DFT results

1. GaSc2N3(1 1 0) [#139], 4.4 Å thick film: GGA-PBEsol surface energy σ 1.13 J m-2
2. ordered In0.5Ga0.5Sb [#156], Pb on the In site (PbIn), substituted fraction x = 1/9: GGA-PBEsol computed electronic gap between occupied and empty levels 0.000 eV
3. C3Si [R3m]: SevenNet-l3i5 (machine-learned potential) E_f 0.50 eV per atom
4. GaAlIn4P4As2 [#21]: HSE06 (remark: doubtful: it includes the strain energy of another functional's geometry) excess enthalpy over a mechanical mixture of I-4m2 In2GaP2As and I-4m2 In2AlP2As 0.474 meV atom⁻¹
5. Sb2Se2Te [R-3m]: r²SCAN+D4 average volume per atom 29.0 A^3/atom [measured: Sb2Se2Te (R3m): volume = 28.79 Å³/atom (diffraction)]
6. ordered Cd0.5Zn0.5S0.5Se0.5(11-20) [#160], 8.2 Å thick film: PBEsol+D3(BJ) E_vac − E_CBM 4.25 eV
7. SnGe4C [P3m1], (11-20) surface, 5.8 Å film: GGA-PBE electron work function 4.08 eV
8. Sb2S3 [R-3m], sheet, 2 layers: PBE+D3(BJ) valence band maximum below the vacuum level 5.59 eV